DFT results

Compound  Symmetry  Case  Method  Remark  Result  measured
Sr2ZnNAs  P21/m  (100) surface, 19.5 Å film  HSE06 hybrid DFT  -  calculated direct band gap 1.103 eV  -
(100) Fe₄YAs₂ surface  P4₂/mnm  3.6 Å thick film  PBEsol+DMFT  -  largest paramagnetic-state d-shell local moment at long times 2.172 μ_B; largest instantaneous d-shell magnetic moment 2.551 μ_B  -
InTa₄C₂P  P6̄m2  neutral P on the C site (PC), 32 atoms per supercell, pure elements as reference  r2SCAN meta-GGA  -  formation energy 1.7 eV  -
Ge₃O₄  -  (010)-oriented film, film thickness ~12 Å  optPBE-vdW  -  calculated direct band gap 1.960 eV  -
ZnNi₄  I4/m  -  HSE06 hybrid DFT  -  electronic density of states near the Fermi level (within about 0.2 eV) 0.402 states/eV per atom; spin polarization around the Fermi energy -45.32 %; highest spin moment of any atom 0.751 μ_B  -
chalcopyrite ZnSnAs2  I-42d  Re substituting for Sn, 1 in 8  PBE0  -  calculated width of the largest electronic gap close to E_F 1.006 eV; calculated energy of the lowest unoccupied state relative to the highest occupied state 1.006 eV; total spin magnetic moment of the cell 1 μ_B; highest spin moment of any atom 0.636 μ_B  undoped ZnSnAs2 (I-42d): band gap 0.7 eV (polycrystal, thermal gap from Arrhenius slope of high-temperature conductivity)
RuRh4  I4/m  (001) surface, 5.7 Å film  rVV10  -  electron work function 5.2 eV  -
Zn₄CsP₂As  P4/mmm  neutral P vacancy (VP), 32 atoms per supercell, pure elements as reference  r2SCAN meta-GGA  doubtful  formation energy 2.4 eV  -
CuCa₂O₃  Immm  Ga substitutional on Cu (GaCu), substitution level 1/5  vdW-DF3-opt1  -  electronic density of states near the Fermi level (within about 0.4 eV) 0.155 states/eV per atom  -
BiSeBr  P3m1  sheet, 2 layers  HSE06+D3  -  calculated band-gap energy 1.9 eV  bulk BiSeBr (Pnma): optical gap 1.5 eV (light polarised E parallel to c)
(010) Mo₃V surface  Immm  10.9 Å thick film  r²SCAN+SOC  -  surface energy 3.1 J/m²  -
Mg3La4Ag  P4/mmm  Pd substituting for Ag, 1 in 4  r²SCAN+SOC  doubtful: it includes the strain energy of another functional's geometry  substitutional energy -1.0 eV  -
(010) KO₃I surface  P2₁/m  9.6 Å thick film  PET-MAD-S 1.6 (machine-learned potential)  -  surface energy 0.2 J/m²  -
AgPt₂  -  (112̄0)-oriented film, parent-cubic {110} orientation, thickness of about 12 Å, with replacement of the outermost silver by lithium  r2SCAN meta-GGA  -  electron work function 4.4 eV  -
L21 AlCu₂Ti  -  Pt substitutional on Cu (PtCu), substitution level 1/16  revTPSS  -  electronic density of states near the Fermi level (within about 0.4 eV) 0.428 states/eV per atom  -
Al₄NiRh₂  R3̄m  -  DFT (PBEsol)  -  electronic density of states near the Fermi level (within about 0.2 eV) 0.286 states/eV per atom  -
Cs2MoOBr5  I4mm  -  HSE06 hybrid DFT  -  net magnetization 0.1 Bohr magnetons per atom  -
MnVCa₂O₇  Cm  neutral O vacancy (Vac_O) (site 4 of 5), 33-atom simulation cell  DFT (PBEsol)  -  total spin magnetic moment of the cell 8 μ_B; highest spin moment of any atom 2.168 μ_B  -
Hf2NbVN4  Cm  -  r2SCAN meta-GGA  -  shortest interatomic distance 2.088 angstrom  -
CuAg₃  P4/nmm  -  SevenNet-0 (machine-learned potential)  -  E_f 0.0 eV/atom  -
Al₄CoRu₃  P4/mmm  -  optB88-vdW  -  electronic density of states near the Fermi level (within about 0.4 eV) 0.702 states/eV per atom  -
ordered Sn₀.₄Ge₀.₆S₀.₄Se₀.₆  Cm  -  HSE06 hybrid DFT  doubtful: it includes the strain energy of another functional's geometry  E_f -0.2 eV/atom  -
ordered MoSe₀.₇₅Te₁.₂₅  Pm  neutral Mo vacancy (VMo) (site 2 of 4), 24-atom simulation cell  r²SCAN+rVV10  -  average outward displacement of the defect's nearest neighbors -0.036 angstrom; largest displacement of a host atom 0.374 angstrom  -
BaCu2Te2  Pnma  (010) surface, 8.8 Å film  HSE06 hybrid DFT  -  calculated direct band gap 1.954 eV  -
(0001) Au₂Co₃Ta₂ surface  R3̄m  13.3 Å thick film  r2SCAN meta-GGA  doubtful  electronic density of states near the Fermi level (within about 0.2 eV) 0.525 states/eV per atom; spin polarization around the Fermi energy -43.91 %; highest spin moment of any atom 1.747 μ_B  -
(100) Al₃Ag₅ surface  C2/m  4.6 Å thick film  HSE06 hybrid DFT  doubtful: it includes the strain energy of another functional's geometry  surface energy 0.9 J/m²  -
Hf2NbCN2  I4mm  (110) surface, 9.0 Å film  r²SCAN+D3(BJ)-ATM+SOC  doubtful: it includes the strain energy of another functional's geometry  surface energy 1.9 J/m²  -
ordered BiSbSe₁.₅Te₁.₅  -  As substitutional on Se (AsSe) (3-fold site) in a sheet, substitution level 1/6  PBEsol+D3  doubtful: it includes the strain energy of another functional's geometry  substitutional energy 1.4 eV  -
Zr₂Te  C2/m  neutral Zr vacancy (VZr) (next to 5 Te and 8 Zr), 36-atom simulation cell  HSEsol  -  electronic density of states near the Fermi level (within about 0.4 eV) 0.531 states/eV per atom  -
ScCoNiGe2  I-4m2  -  PET-OMat-S (machine-learned potential)  -  c44 58.11 GPa; Voigt-Reuss-Hill Poisson ratio ν_VRH 0.335; polycrystalline longitudinal elastic wave velocity v_l 5.250 km s⁻¹; S-wave velocity of the polycrystalline material 2.615 km s⁻¹; θ_D from the mean sound velocity 354.4 K  -
SnC₂N₂S₂  P1̄  As substitutional on S (AsS) (site 1 of 2), substitution level 1/8  DD-RSH-CAM  -  calculated energy of the lowest unoccupied state relative to the highest occupied state 1.671 eV; total spin magnetic moment of the cell 1 μ_B; highest spin moment of any atom 0.378 μ_B  -
Mg3WO6  R-3  S substituting for O (site 1 of 2), 8.33% S  HSE06 hybrid DFT  -  calculated width of the largest electronic gap close to E_F 3.753 eV; calculated energy of the lowest unoccupied state relative to the highest occupied state 3.753 eV  -